{"formula": "C18H8N4S2", "sg": "C2/m, monoclinic", "xc": "HSE06+D3(BJ)", "computed band gap E_g [eV]": 1.55}
{"formula": "HfGa12", "sg": "Fm-3m", "xc": "rSCAN", "optical reflectivity at a wavelength of 589 nm [%]": 65.88, "RI at 589 nm": 3.732, "imaginary refractive index (589 nm)": 4.621, "RI at 193 nm": 0.522, "imaginary refractive index (193 nm)": 2.164}
{"formula": "LaN4Sr5", "sg": "C2/m, monoclinic", "case": "-0.5% isotropic strain within the (100) plane", "xc": "r²SCAN", "maximum distance from Sr to its first-shell neighbors [Å]": 2.782}
{"formula": "Cl6CrCu2", "sg": "R3, rhombohedral", "xc": "rev-vdW-DF2", "density of states within about 0.2 eV of the Fermi energy [states/eV per atom]": 0.830, "spin polarization near the Fermi level [%]": 90.55, "largest on-site spin moment [μB]": 2.566}
{"formula": "Ga2Al3AsSb4", "sg": "Cm", "xc": "r²SCAN", "average volume per atom [Å³/atom]": 27.9}
{"formula": "C3Hf2NV2", "sg": "R-3m, rhombohedral", "xc": "optB88-vdW", "density of states within about 0.2 eV of the Fermi energy [states/eV per atom]": 0.339}
{"formula": "Sr4PBiS", "sg": "I4mm", "case": "at 3 GPa", "xc": "r²SCAN", "average volume per atom [Å³/atom]": 32.9}
{"formula": "ordered W1.5Mo1.5Pt", "sg": "P-4m2, tetragonal", "case": "-2.4% isotropic strain within the (001) plane", "xc": "LAK", "density of states within about 0.2 eV of the Fermi energy [states/eV per atom]": 0.698}
{"formula": "hexaindium heptasulfide", "sg": "P21/m, monoclinic", "case": "-1.6% strain applied along the [010] axis", "xc": "r²SCAN", "cell length a [Å]": 9.196, "lattice parameter b [Å]": 3.846, "unit cell dimension c [Å]": 17.48, "mass density [g cm⁻³]": 5.012, "mean nearest-neighbour (NN) spacing [Å]": 2.608, "smallest first-neighbour distance of indium [Å]": 2.542, "experiment": "In6S7 (P21/m): a = 9.088 Å (on the paper's own axes)"}
{"formula": "Fe7Ni2", "sg": "P-3m1, trigonal", "xc": "rVV10", "ΔH_f [eV per atom]": 0.05}
{"formula": "Co4RuZr", "sg": "F-43m, cubic", "case": "+1% isotropic strain within the (001) plane", "xc": "SevenNet-0 (machine-learned potential)", "ΔE vs. the undeformed cell [meV/atom]": 1.600, "average in-plane stress (tensile positive) [GPa]": 1.980}
{"formula": "Ba6Ni5O15", "sg": "R32, rhombohedral", "case": "under 6 GPa pressure", "xc": "r²SCAN", "average volume per atom [Å³/atom]": 13.3}
{"formula": "C5H4O3", "sg": "P21/c, monoclinic", "case": "under 4 GPa pressure", "xc": "vdW-DF2", "computed E_g (direct) [eV]": 3.254}
{"formula": "enargite-type copper selenophosphate", "case": "+3% strain applied along the [100] axis", "xc": "evGW0@r2SCAN", "remark": "doubtful: the result may owe much to the strain of another method's geometry", "computed E_g (direct) [eV]": 0.597, "experiment": "unstrained Cu3PSe4 (Pmn21): band gap 1.35 eV (optical band gap)"}
{"formula": "alpha-lead monoxide", "case": "under uniaxial strain of +2% in the [110] direction, other dimensions fixed", "xc": "HSE", "computed E_g (direct) [eV]": 3.174, "experiment": "unstrained PbO (P4/nmm): smallest direct gap 2.84 eV (300 K, optical absorption)"}
{"formula": "LaCuNiGe2", "sg": "I-4m2", "xc": "MACE-MPA-0 (machine-learned potential)", "average volume per atom [Å³/atom]": 17.9}
{"formula": "Cl6Fr2Te", "sg": "Fm-3m, cubic", "xc": "GGA-PBEsol", "remark": "without LO-TO splitting", "highest phonon wavenumber at q = 0 (without LO–TO splitting) [cm-1]": 277}
{"formula": "YMnPdP2", "sg": "I-4m2", "case": "on the lattice of YMnNiP2", "xc": "PBEsol+SOC", "density of states within about 0.2 eV of the Fermi energy [states/eV per atom]": 0.521}
{"formula": "Cu2Cr2O7", "sg": "C2/m", "xc": "B3LYP", "computed band gap E_g [eV]": 0.90}
{"formula": "CuHfSc2", "sg": "P4/mmm, tetragonal", "xc": "GGA-PBEsol", "softest optical mode frequency at q = 0 (negative if unstable) [cm-1]": 105.5}
{"formula": "ordered Sr0.5Ca0.5SO4", "sg": "R-3, rhombohedral", "case": "+0.8% strain applied along the [0001] axis", "xc": "HSE", "computed band gap E_g [eV]": 8.04}
{"formula": "Pt2Si2Sn", "sg": "P63/mmc, hexagonal", "xc": "HSE03+SOC", "computed band gap E_g [eV]": 0.00}
{"formula": "AsGeSe", "sg": "Pnna, orthorhombic", "xc": "r2SCAN-L", "computed band gap E_g [eV]": 1.68}
{"formula": "Pt3Sb4Sr2Zr", "sg": "P-4m2, tetragonal", "xc": "GGA-PBEsol", "average volume per atom [Å³/atom]": 23.8}